Task: estimate the rev-vdW-DF2 result for antifluorite dilithium telluride (-1.5% biaxial strain in the (001) plane).
Answer: atomic volume 22.3 A^3/atom
In the lab, unstrained Li2Te (Fm-3m) shows a volume of 22.93 Å³/atom (diffraction).

Task: estimate the HISS result for monoclinic TaMo5 (#12).
Answer: theoretical bandgap energy 0.00 eV